DFT results

According to SevenNet-0 (machine-learned potential), orthorhombic W-Co-Ni-Cu compound WCoNiCu in Pmmm (remark: doubtful: it relaxed to a cell whose proportions differ from the given one's by over 8%) has a cell volume per atom of 12.2 Å³ per atom.
At the HSE06+D3 level, COS in R3m (+2% biaxial strain in the (10-10) plane, other dimensions held) shows a calculated energy gap of 6.24 eV.
At the PBEsol level, monoclinic Co-Pt-Ni-Al compound Co2Pt2NiAl in C2/m (120° spiral magnetic order) shows a density of states within about 0.4 eV of the Fermi energy of 1.464 states/eV per atom and a highest spin magnetic moment among all atomic sites of 1.035 Bohr magnetons.
According to PET-OMat-S (machine-learned potential), trigonal PbZn5S4Se2 in P3m1 has a formation energy from the elements of -0.68 eV atom⁻¹.
According to rVV10, triclinic C7H11NO5 in P-1 (under uniaxial strain of +1% in the [010] direction) has an energy difference ΔE with respect to the unstrained lattice of 0.023 meV per atom and a uniaxial tensile stress (negative in compression) of 0.136 GPa.
At the r²SCAN level, HfTiMo2O10 in P-1 (+0.8% uniaxial strain along [001]) (remark: doubtful) shows a direction-averaged hole mass mh (harmonic mean) of 0.657 m_e.
At the r²SCAN+D3(BJ) level, monoclinic C20H8N2S4 in P2_1/c (under an applied pressure of 2 GPa) shows a cell volume per atom of 10.5 Å³ per atom. In experiments on C20H8N2S4 (P21/c) at ambient pressure, the volume is 11.75 Å³/atom (173 K, diffraction).
At the PBEsol level, tetragonal Co-Pt-Cu compound CoPt2Cu in P4/mmm shows a lowest optical phonon frequency at Γ (imaginary shown as negative) of 87.53 cm-1.
At the r²SCAN level, rhombohedral strontium zirconium antimonide (SrZrSb2) in R-3m shows a density of states within about 0.2 eV of the Fermi energy of 0.191 states/eV per atom and an average vF of 5.611 10⁵ m/s.
At the r²SCAN level, cubic Sr-Au-In compound Sr2Au6In in Fm-3m (under an applied pressure of 1.5 GPa) shows a density of states within about 0.2 eV of the Fermi energy of 0.225 states/eV per atom.
At the HSE06 level, BiTeSe3 in P21/m (at 1.5 GPa) shows a density of states within about 0.2 eV of the Fermi energy of 0.239 states/eV per atom.
According to vdW-DF2, monoclinic LiSbS in P2_1/m has a lowest optical phonon frequency at Γ (imaginary shown as negative) of 44.11 cm-1.
At the optB86b-vdW level, Xe in Im-3m (at 2 GPa) shows a calculated direct gap Eg,dir of 6.315 eV. Experimentally, Xe (solid, Fm-3m) at ambient pressure has a band gap of 9.3 eV (55 K).
According to PBEsol, orthorhombic Hg-Pt-Ga compound Hg2Pt2Ga in Immm has a density of states within about 0.2 eV of the Fermi energy of 0.351 states/eV per atom.
According to r²SCAN, monoclinic ordered Be2MgSe0.5Te2.5 in Cm (under an applied pressure of 1 GPa) has a cell volume per atom of 24.6 Å³ per atom.
At the r²SCAN+rVV10 level, trigonal MoZr2Se3Te3 in P3m1 shows a calculated density of 6.356 g/cc, a mean NN distance of 2.740 Å, a lattice constant a of 3.745 Å, a lattice parameter c of 19.32 Å and an average nearest-neighbor distance at the 6-coordinate Mo site of 2.613 Å.
At the PBEsol level, rhombohedral Zn3SnSe2Te2 in R3m shows a cell volume per atom of 22.2 Å³ per atom.
According to HSE06, Ti3AlC2 in P63/mmc (-3% biaxial strain in the (11-20) plane) has a cell volume per atom of 11.9 Å³ per atom.
At the r²SCAN level, cubic vanadium oxide (VO2) in Fm-3m (with the lattice vectors of WO2) shows a single-crystal elastic constant C12 of 4.08 GPa, a single-crystal elastic constant C44 of 34.08 GPa, a highest spin magnetic moment among all atomic sites of 1.270 Bohr magnetons, a Poisson's ratio (Voigt–Reuss–Hill average) of 0.274, a polycrystalline P-wave velocity of 7.418 km s⁻¹ and a vt (polycrystal) of 4.141 km s⁻¹.
According to B3PW91, tetragonal ordered Cd0.2Hg0.8Se in I-4 ((001) plane strained biaxially by -4.5%) has a calculated energy gap of 0.35 eV.
At the LDA level, β-AgBiSe2 shows an optical absorption threshold at 10 per micron of 1.226 eV, a spectral reflectance at 589 nm of 65.93 %, a n at 589 nm of 5.906, an extinction coefficient at 589 nm of 4.652, a n at 193 nm of 1.072 and an extinction coefficient at 193 nm of 1.419.
At the HSE06 level, cubic NaBaTiBiO6 in F-43m (with the lattice vectors of NaSrTiBiO6) shows a calculated direct gap Eg,dir of 2.640 eV.
According to MS0, tetragonal iron germanide (Fe7Ge) in I4/mmm has a magnetization M of 2.26 Bohr magnetons per atom.
According to PBEsol, rhombohedral MgPb3S3Se in R3m has a lowest optical phonon frequency at Γ (imaginary shown as negative) of 41.07 cm-1, an optical absorption threshold at 10 per micron of 1.915 eV, a spectral reflectance at 589 nm of 47.65 %, a n at 589 nm of 5.286, an extinction coefficient at 589 nm of 0.938 and a n at 193 nm of 1.324.
At the LDA level, hexagonal zinc aluminum boride (ZnAl2B6) in P6/mmm (ordered, space group P6/mmm, 42% unlike pairs) shows a density of states within about 0.4 eV of the Fermi energy of 0.116 states/eV per atom.
According to vdW-DF, trigonal Ga3PAs2 in P-3m1 has a formation energy from the elements of 0.00 eV atom⁻¹.
At the MACE-MPA-0 (machine-learned potential) level, cubic HfSiO4 in F-43m (under uniaxial strain of +1.2% in the [110] direction) shows a cell volume per atom of 23.4 Å³ per atom. In experiments on unstrained HfSiO4 (I41/amd), the volume is 10.73 Å³/atom (diffraction).
According to MS-PBEl, trigonal titanium cobalt ruthenium silicide (TiCo2RuSi5) in P3m1 (remark: doubtful: it includes the strain energy of another functional's geometry) has a formation energy from the elements of -0.37 eV atom⁻¹.
According to LDA, orthorhombic Sn in Cmcm has a density of states within about 0.4 eV of the Fermi energy of 0.104 states/eV per atom.
At the r²SCAN+rVV10 level, orthorhombic copper oxide (CuO) in Cmce (shear strain of +0.75% between the [010] and [100] directions) shows a mean NN distance of 1.962 Å, a minimum distance from O to its nearest neighbors of 1.962 Å and a largest O–ligand distance in the first coordination shell of 1.965 Å.
According to PBEsol, rhombohedral Ge3AsO4F3 in R3 (under an applied pressure of 4 GPa) has an effective mass of electrons of 0.84 m_e.
According to r²SCAN+SOC, tetragonal calcium ruthenium iron phosphide (CaRuFeP2) in I-4m2 has a density of states within about 0.2 eV of the Fermi energy of 0.350 states/eV per atom.